## cesium silver antimony iodide (No. 123)
PET-OMAD-S (machine-learned potential) results
GH: 8.96 GPa
Hill Young's modulus EH: 23.30 GPa
elastic stiffness constant C11: 43.25 GPa
elastic stiffness constant C12: 10.67 GPa
elastic stiffness constant C13: 9.77 GPa
elastic stiffness constant C33: 30.64 GPa

## Al2N7Sc5 (No. 12)
SevenNet-l3i5 (machine-learned potential) results
GH: 132.7 GPa
Hill Young's modulus EH: 327.6 GPa
Poisson's ratio from the Hill-averaged bulk and shear moduli: 0.235
polycrystalline P-wave velocity: 9.606 km s⁻¹
vt (polycrystal): 5.657 km s⁻¹
θD^el: 844.9 K

## Cu6Pt (No. 166)
PET-OMat-S (machine-learned potential) results
GH: 57.14 GPa
Hill Young's modulus EH: 152.6 GPa
elastic stiffness constant C11: 255.3 GPa
elastic stiffness constant C12: 110.6 GPa
elastic stiffness constant C13: 102.4 GPa
elastic stiffness constant C33: 247.0 GPa

## Nb3O8W (No. 65)
SevenNet-0 (machine-learned potential) results
remark: doubtful: it relaxed to a cell whose proportions differ from the given one's by over 8%
GH: 60.14 GPa
Hill Young's modulus EH: 164.8 GPa
Poisson's ratio from the Hill-averaged bulk and shear moduli: 0.370
polycrystalline P-wave velocity: 6.655 km s⁻¹
vt (polycrystal): 3.024 km s⁻¹
θD^el: 438.2 K

## PtNi3GeSi3 (Pm)
SevenNet-l3i5 (machine-learned potential) results
GH: 47.80 GPa
Hill Young's modulus EH: 130.1 GPa
Poisson's ratio from the Hill-averaged bulk and shear moduli: 0.361
polycrystalline P-wave velocity: 5.160 km s⁻¹
vt (polycrystal): 2.406 km s⁻¹
θD^el: 340.6 K

## copper gallium telluride (No. 160)
PET-MAD-S 1.6 (machine-learned potential) results
GH: 22.76 GPa
Hill Young's modulus EH: 59.34 GPa
structural energy difference relative to the I-42d form: 55.58 meV/atom
Poisson's ratio from the Hill-averaged bulk and shear moduli: 0.304
polycrystalline P-wave velocity: 3.718 km s⁻¹
vt (polycrystal): 1.973 km s⁻¹
experimental value: CuGaTe2 (I-42d): longitudinal speed of sound = 3.98 km/s (roughly, by ultrasonic pulses), transverse speed of sound = 2.12 km/s (by ultrasonic pulses); CuGaTe2 (chalcopyrite, I-42d): Young's modulus = 60.4 GPa (ultrasound)

## cobalt (No. 225)
SevenNet-l3i5 (machine-learned potential) results
GH: 63.02 GPa
Hill Young's modulus EH: 156.1 GPa
elastic stiffness constant C11: 131.9 GPa
elastic stiffness constant C12: 83.34 GPa
elastic stiffness constant C44: 116.8 GPa
Poisson's ratio from the Hill-averaged bulk and shear moduli: 0.239
experimental value: Young's modulus = 199.7 GPa (β (fcc), 298 K), C11 = 225 GPa (298 K), C12 = 160 GPa (298 K), C44 = 92 GPa (298 K), Poisson's ratio = 0.337 (β (fcc), 298 K); Co (P63/mmc): shear modulus = 76.532 GPa

## AlIn3NSb3 (No. 25)
PET-OMAD-S (machine-learned potential) results
GH: 20.58 GPa
Hill Young's modulus EH: 55.07 GPa

## N8Si5Zr (No. 82)
GFN1-xTB (tight binding) results
GH: 59.31 GPa
Hill Young's modulus EH: 161.5 GPa
elastic stiffness constant C11: 249.4 GPa
elastic stiffness constant C12: 183.9 GPa
elastic stiffness constant C13: 160.9 GPa

## ordered In0.5Ga0.25Al0.25As (No. 115)
PBE results
GH: 30.72 GPa
Hill Young's modulus EH: 77.60 GPa
elastic stiffness constant C11: 100.9 GPa
elastic stiffness constant C12: 23.18 GPa
elastic stiffness constant C13: 40.20 GPa
elastic stiffness constant C33: 81.84 GPa

## ordered In0.75Al0.25P0.5Sb0.5 (No. 160)
PBEsol results
GH: 24.36 GPa
Hill Young's modulus EH: 63.51 GPa
elastic stiffness constant C11: 87.06 GPa
elastic stiffness constant C12: 38.80 GPa
elastic stiffness constant C13: 32.00 GPa
elastic stiffness constant C33: 105.8 GPa

## rhombohedral bismuth selenide
GFN1-xTB (tight binding) results
GH: 17.04 GPa
Hill Young's modulus EH: 45.32 GPa
elastic stiffness constant C11: 83.11 GPa
elastic stiffness constant C12: 33.55 GPa
elastic stiffness constant C13: 32.60 GPa
elastic stiffness constant C33: 50.03 GPa
experimental value: Bi2Se3 (R-3m): Young's modulus = 70 GPa (360 nm film on c-plane sapphire, nanoindentation)